Formula	Symmetry	Case	Method	Volume [Å³ per atom]	expt.
cubic YAu3	Pm-3m	-	PET-OMat-S (machine-learned potential)	20.7	-
hexagonal Co2Cu2InGa	P-6m2	-	MACE-MPA-0 (machine-learned potential)	13.5	-
antiperovskite Sc3InC	-	-	GGA-PBEsol	18.3	-
orthorhombic Pb3SSe2	Immm	-	PET-MAD-S 1.6 (machine-learned potential)	28.6	-
β-tin Ge	I41/amd	-	MACE-MPA-0 (machine-learned potential)	19.6	Ge (Fd-3m): volume = 22.64 Å³/atom (298 K, diffraction)
trigonal ScGe2SbS5	P3m1	-	rVV10	22.2	-
trigonal WMoS2Se2	P-3m1	uniaxially strained by -1% along [1-100]	r²SCAN+D3(BJ)	19.1	-
monoclinic Ga3NPAs	Cm	-	GGA-PBEsol	17.8	-
monoclinic Si3CO8	C2	(001) in-plane biaxial strain of -1.5%	GGA-PBEsol	11.4	-
Si8C7Ge	P3m1	-	rev-vdW-DF2	11.9	-
trigonal WMoTa2S8	P3m1	-	rev-vdW-DF2	18.6	-
RbSnI3	Pm-3m	-	SevenNet-0 (machine-learned potential)	48.7	RbSnI3 (Pnma): volume = 41.84 Å³/atom (diffraction)
rhombohedral Mg3Zn2O5	R-3m	(0001) in-plane biaxial strain of -1.5%	rigid-ion Morse (force field)	9.1	-
cubic double perovskite Ba2CaOsO6	-	at 3 gigapascals	MACE-MPA-0 (machine-learned potential)	14.8	Ba2CaOsO6 (Fm-3m) at ambient pressure: volume = 14.60 Å³/atom (diffraction)
cubic indium nitride	-	-	GGA-PBE	16.1	InN (P63mc): volume = 15.39 Å³/atom (diffraction)
tetragonal BaCu2As2	I4/mmm	at 20 gigapascals	PET-OMat-S (machine-learned potential)	16.9	-
cubic Co3NiSi8	Pm-3m	(110) in-plane biaxial strain of -4.5%	GFN1-xTB (tight binding)	13.3	-
Nb2CN	R-3m	+0.75% biaxial strain in the (10-10) plane	PET-OMat-S (machine-learned potential)	11.4	-
monoclinic Co4NiSi10	C2/m	uniaxially strained by +1.6% along [001]	PET-OMat-S (machine-learned potential)	12.9	-
Ruddlesden-Popper Sr3Fe2O6	-	(110) in-plane biaxial strain of -2.4%	rigid-ion Morse (force field)	13.4	-
orthorhombic strontium peroxide (SrO2)	Cmcm	-	revPBE	18.0	SrO2 (I4/mmm): volume = 13.76 Å³/atom (diffraction)
tetragonal Zr2Ag	I4/mmm	-	MEAM (force field)	21.2	volume = 21.08 Å³/atom (diffraction)
CoSe	Fm-3m	at 3 GPa	SevenNet-0 (machine-learned potential)	15.2	CoSe (P63/mmc) at ambient pressure: volume = 15.12 Å³/atom (diffraction)
tetragonal CrCuTe2	P4/mmm	-	GGA-PBEsol	20.9	-
TiCuW2	R3m	-	GGA-PBEsol	15.1	-
HfTi3O8	Cm	-	GGA-PBEsol	12.5	-
In4GaP3Sb2	R3m	+1.5% biaxial strain in the (0001) plane	PET-MAD-S 1.6 (machine-learned potential)	28.7	-
rhombohedral lanthanum scandate (LaScO3)	R-3c	at 3 gigapascals	SevenNet-0 (machine-learned potential)	13.3	LaScO3 (Pnma) at ambient pressure: volume = 13.31 Å³/atom (diffraction)
tetragonal MoAg	P4/mmm	(001) in-plane biaxial strain of +1.2%	AM05	15.9	-
tetragonal TiNbCN	P4/mmm	-	GGA-PBE	10.4	-
tetragonal LiBaV2F11	I4/m	-	PBE+U	11.9	-
L12 TaCo3	Pm-3m	(111) in-plane biaxial strain of +1.5%	GGA-PBEsol	11.8	unstrained TaCo3 (Pm-3m): volume = 12.36 Å³/atom (diffraction)